Compound; Symmetry; Case; Functional; Result; experiment
MgO; -; +1.5% axial strain in the [111] direction; rSCAN; V/N 9.4 Å³ per atom; unstrained MgO (Fm-3m): volume 9.34 Å³/atom (diffraction)
SrMgAuAg; R3m; -; HSEsol; computed electronic band gap 0.00 eV; -
ordered AuIn0.5Ga0.5O2; P-6m2; -; r2SCAN+D3(BJ); formation enthalpy -1.22 eV atom⁻¹; -
Cd2HgZnS4; Pmm2; -; PET-OMat-S (machine-learned potential); lowest zone-centre optic mode frequency (negative when imaginary) 31.36 1/cm; -